DFT results

As measured, unstrained ZnSe (F-43m) has a density of 5.3 g/cm³ (polycrystal, hot-pressed). r²SCAN predicts that ZnSe (P3m1) (+3% biaxial strain in the (0001) plane) has an a of 4.123 angstrom, a cell length c of 25.77 angstrom, a mass density of 5.054 g/cm^3, an average nearest-neighbor distance ⟨dNN⟩ of 2.461 angstrom, a shortest bond length from Se to its first coordination sphere of 2.458 angstrom and a d_max from Se to its first coordination shell of 2.501 angstrom.
GGA-PBEsol predicts that CdI3 (C2, #5) has an a of 12.84 angstrom, a lattice parameter b of 6.675 angstrom, a cell length c of 9.367 angstrom, a mass density of 4.753 g/cm^3, an average nearest-neighbor distance ⟨dNN⟩ of 2.805 angstrom and an interaxial angle β in the conventional cell of 120.9 °.
r²SCAN predicts that Ga5InBAs7 (R3m, #160) (+3% uniaxial strain along [0001]) has an a of 3.950 angstrom, a cell length c of 70.56 angstrom, a mass density of 5.219 g/cm^3, an average nearest-neighbor distance ⟨dNN⟩ of 2.402 angstrom, a shortest bond length from Ga to its first coordination sphere of 2.447 angstrom and a d_max from Ga to its first coordination shell of 2.497 angstrom.
r²SCAN predicts that CoSc4 (P-1, #2) has an a of 3.220 angstrom, a lattice parameter b of 5.917 angstrom, a cell length c of 5.920 angstrom, a mass density of 3.795 g/cm^3, an average nearest-neighbor distance ⟨dNN⟩ of 2.692 angstrom and an avg. distance from Co to its 8 NNs of 2.693 angstrom.
r²SCAN gives ZnCd3SeTe3 (R3m, #160) an a of 4.479 angstrom, a cell length c of 44.03 angstrom, a mass density of 5.628 g/cm^3 and an average nearest-neighbor distance ⟨dNN⟩ of 2.691 angstrom.
r²SCAN gives VIr2Rh (P4/mmm) an a of 3.808 angstrom, a cell length c of 3.774 angstrom, a mass density of 16.33 g/cm^3, an average nearest-neighbor distance ⟨dNN⟩ of 2.681 angstrom, a shortest bond length from V to its first coordination sphere of 2.681 angstrom and a d_max from V to its first coordination shell of 2.693 angstrom.
r²SCAN predicts that Zn4CdS2Se3 (R3m, #160) has an a of 3.992 angstrom, a cell length c of 49.10 angstrom, a mass density of 4.963 g/cm^3 and an average nearest-neighbor distance ⟨dNN⟩ of 2.401 angstrom.
r2SCAN+rVV10 gives GeZr2S3Se3 (P3m1, #156) an a of 3.659 angstrom, a cell length c of 17.97 angstrom, a mass density of 4.689 g/cm^3, an average nearest-neighbor distance ⟨dNN⟩ of 2.569 angstrom, a shortest bond length from Se to its first coordination sphere of 2.569 angstrom and a d_max from Se to its first coordination shell of 2.679 angstrom.
r²SCAN gives Ga4AsSb3 (Pmm2) an a of 4.261 angstrom, a lattice parameter b of 8.524 angstrom, a cell length c of 5.996 angstrom, a mass density of 5.482 g/cm^3 and an average nearest-neighbor distance ⟨dNN⟩ of 2.561 angstrom.
GGA-PBEsol predicts that CaCoMnGe2 (I-4m2) (+1% biaxial strain in the (001) plane) has an a of 3.966 angstrom, a cell length c of 10.40 angstrom, a mass density of 6.077 g/cm^3, an average nearest-neighbor distance ⟨dNN⟩ of 2.511 angstrom, a shortest bond length from Co to its first coordination sphere of 2.365 angstrom and a d_max from Co to its first coordination shell of 2.365 angstrom.
r²SCAN gives Ga5AlN2P4 (P3m1) (+0.8% biaxial strain in the (11-20) plane) an a of 3.666 angstrom, a cell length c of 18.06 angstrom, a mass density of 4.197 g/cm^3, an average nearest-neighbor distance ⟨dNN⟩ of 2.168 angstrom, a shortest bond length from P to its first coordination sphere of 2.293 angstrom and a d_max from P to its first coordination shell of 2.374 angstrom.
In the lab, CuSiO3 (orthorhombic, CuGeO3 type, Pmma) shows a = 8.774, b = 2.833, c = 4.636 Å (powder, standard setting, X-ray diffraction, on the paper's own axes). r2SCAN+D3(BJ) gives CuSiO3 (Pmma) (+0.5% biaxial strain in the (001) plane) (remark: not the ground state) an a of 8.642 angstrom, a lattice parameter b of 2.843 angstrom, a cell length c of 4.591 angstrom, a mass density of 4.111 g/cm^3, an average nearest-neighbor distance ⟨dNN⟩ of 1.684 angstrom and a shortest bond length from O to its first coordination sphere of 1.615 angstrom.
r²SCAN gives CdGe2 (R-3m, #166) an a of 3.938 angstrom, a cell length c of 15.06 angstrom, a mass density of 6.347 g/cm^3, an average nearest-neighbor distance ⟨dNN⟩ of 2.687 angstrom and an avg. distance from Cd to its 8 NNs of 3.014 angstrom.
Measurements on Mo2HfO8 (C2/c) find a = 11.414, b = 7.91, c = 7.439 Å (powder X-ray diffraction, on the paper's own axes). HSE gives monoclinic Mo2HfO8 (C2/c, #15) (-3% uniaxial strain along [100]) an a of 10.99 angstrom, a lattice parameter b of 8.236 angstrom, a cell length c of 7.453 angstrom, a mass density of 5.767 g/cm^3, an average nearest-neighbor distance ⟨dNN⟩ of 1.815 angstrom and a shortest bond length from Mo to its first coordination sphere of 1.658 angstrom.
r²SCAN gives K2SrSnS4 (I-42m) an a of 7.700 angstrom, a cell length c of 7.315 angstrom, a mass density of 3.161 g/cm^3 and an average nearest-neighbor distance ⟨dNN⟩ of 2.676 angstrom.
r²SCAN predicts that Ru3Cr (Pm-3m, #221) (remark: doubtful: the cells may be in different spin or electronic states, so their differences needn't come from the stated change) has an a of 3.742 angstrom, a mass density of 11.26 g/cm^3, an average nearest-neighbor distance ⟨dNN⟩ of 2.646 angstrom and an avg. distance from Ru to its 12 NNs of 2.646 angstrom.
In experiments on CdTe (P63mc), a = 4.57, c = 7.47 Å (wurtzite, 298 K) and the density is 5.9 g/cm³ (wurtzite, 300 K). r²SCAN predicts that wurtzite CdTe (P63mc) has an a of 4.632 angstrom, a cell length c of 7.597 angstrom, a mass density of 5.647 g/cm^3, an average nearest-neighbor distance ⟨dNN⟩ of 2.839 angstrom, a shortest bond length from Te to its first coordination sphere of 2.839 angstrom and a d_max from Te to its first coordination shell of 2.844 angstrom.
HSE gives Cu2InBS4 (I-4) an a of 5.265 angstrom, a cell length c of 10.22 angstrom, a mass density of 4.468 g/cm^3 and an average nearest-neighbor distance ⟨dNN⟩ of 2.108 angstrom.
r²SCAN predicts that RuSi4P4 (P1) has an a of 4.952 angstrom, a lattice parameter b of 5.652 angstrom, a cell length c of 6.180 angstrom, a mass density of 3.700 g/cm^3 and an average nearest-neighbor distance ⟨dNN⟩ of 2.271 angstrom.
HSE gives Ga4AlP2As3 (R3m) (-1.5% biaxial strain in the (0001) plane) an a of 3.897 angstrom, a cell length c of 48.81 angstrom, a mass density of 4.598 g/cm^3, an average nearest-neighbor distance ⟨dNN⟩ of 2.389 angstrom, a shortest bond length from P to its first coordination sphere of 2.364 angstrom and a d_max from P to its first coordination shell of 2.379 angstrom.
r²SCAN predicts that HgN2 (C2/m, #12) has an a of 3.557 angstrom, a mass density of 4.821 g/cm^3, an average nearest-neighbor distance ⟨dNN⟩ of 1.871 angstrom and an interaxial angle β in the conventional cell of 96.06 °.
Experiment gives SnBaS3 (monoclinic) a density of 4.14 g/cm³ (experimental). HSE gives SnBaS3 (R-3c, #167) an a of 7.235 angstrom, a cell length c of 16.62 angstrom, a mass density of 4.657 g/cm^3, an average nearest-neighbor distance ⟨dNN⟩ of 2.667 angstrom and an avg. distance from Sn to its 6 NNs of 2.561 angstrom.
r²SCAN gives Ga2In2PSb3 (Cm, #8) (at 6 GPa) an a of 14.05 angstrom, a lattice parameter b of 4.239 angstrom, a cell length c of 7.343 angstrom, a mass density of 5.901 g/cm^3, an average nearest-neighbor distance ⟨dNN⟩ of 2.491 angstrom and a shortest bond length from Ga to its first coordination sphere of 2.308 angstrom.
r²SCAN gives Cu4CdSrO6 (Pmm2, #25) (+2.4% biaxial strain in the (001) plane) an a of 4.058 angstrom, a lattice parameter b of 11.01 angstrom, a cell length c of 3.439 angstrom, a mass density of 5.948 g/cm^3, an average nearest-neighbor distance ⟨dNN⟩ of 1.981 angstrom and a shortest bond length from Cd to its first coordination sphere of 2.243 angstrom.
r²SCAN gives KCdAs (P4/nmm) an a of 4.572 angstrom, a cell length c of 7.917 angstrom, a mass density of 4.545 g/cm^3 and an average nearest-neighbor distance ⟨dNN⟩ of 3.015 angstrom.
As measured, Sc2Se3 (Sc2S3 type, orthorhombic, Fddd) has a density of 4.55 g/cm³ (298 K). HSE06+D3 predicts that Sc2Se3 (R-3m) has an a of 3.856 angstrom, a cell length c of 28.57 angstrom, a mass density of 4.425 g/cm^3 and an average nearest-neighbor distance ⟨dNN⟩ of 2.645 angstrom.
r²SCAN gives Ti2BC (Amm2, #38) an a of 2.916 angstrom, a lattice parameter b of 3.227 angstrom, a cell length c of 8.349 angstrom, a mass density of 5.011 g/cm^3 and an average nearest-neighbor distance ⟨dNN⟩ of 2.015 angstrom.
As measured, IrMo3 (Pm-3n) at ambient pressure has a = 4.97 Å (experimental value quoted from ICSD 600761). r²SCAN predicts that A15 IrMo3 (at 2.5 GPa) has an a of 4.953 angstrom, a mass density of 13.12 g/cm^3, an average nearest-neighbor distance ⟨dNN⟩ of 2.550 angstrom, a shortest bond length from Ir to its first coordination sphere of 2.769 angstrom, a d_max from Ir to its first coordination shell of 2.769 angstrom and a (V − V0)/V0 of -0.820 %.
r²SCAN gives AlGaAsSb (Pmm2, #25) (-2.4% biaxial strain in the (001) plane) an a of 4.084 angstrom, a lattice parameter b of 4.089 angstrom, a cell length c of 6.041 angstrom, a mass density of 4.828 g/cm^3, an average nearest-neighbor distance ⟨dNN⟩ of 2.506 angstrom and a shortest bond length from Sb to its first coordination sphere of 2.599 angstrom.
r2SCAN+D3(BJ) predicts that La2PBr2 (C2/m, #12) has an a of 7.357 angstrom, a lattice parameter b of 4.254 angstrom, a cell length c of 10.06 angstrom, a mass density of 4.941 g/cm^3, an average nearest-neighbor distance ⟨dNN⟩ of 3.002 angstrom and an avg. distance from P to its 6 NNs of 2.950 angstrom.
HSE06+D3 predicts that CdAt2 (R-3m, #166) (at 1.5 GPa) has an a of 4.297 angstrom, a cell length c of 20.59 angstrom, a mass density of 8.055 g/cm^3, an average nearest-neighbor distance ⟨dNN⟩ of 3.054 angstrom, a shortest bond length from Cd to its first coordination sphere of 3.054 angstrom and a d_max from Cd to its first coordination shell of 3.054 angstrom.
GGA-PBEsol gives La4Ni2Zn2BC (I4/mmm) an a of 7.525 angstrom, a cell length c of 7.408 angstrom, a mass density of 6.545 g/cm^3 and an average nearest-neighbor distance ⟨dNN⟩ of 2.426 angstrom.